Simulation summary

* Sr₇Bi₁₆TiO₄₈ (space group P3̄1m): DFT (PBEsol) volume 15.4 Å³ per atom
* Be₂₆FeSe₂₇ (space group F4̄3m): DFT (r2SCAN) volume 17.4 Å³ per atom
* Gd₄Ni₃C₅ (space group C2/m): DFT (r2SCAN) volume 15.0 Å³ per atom
* Y₂Zn₇Al (space group P4̄m2): DFT (r2SCAN) volume 17.8 Å³ per atom
* Ag₈Hg₄CoGe₃O₁₆ (space group C2): DFT (r2SCAN) volume 15.1 Å³ per atom
* HfZrO₄ (space group P1̄): DFT (r2SCAN) volume 11.7 Å³ per atom
* CrTaO4 (space group I41md): hybrid DFT (HSE06) volume 10.8 Å³ per atom
* SiO2 (space group Pm-3m): r2SCAN0 volume 23.2 Å³ per atom; vs measured: SiO2 (P3221): volume = 12.55 Å³/atom (diffraction)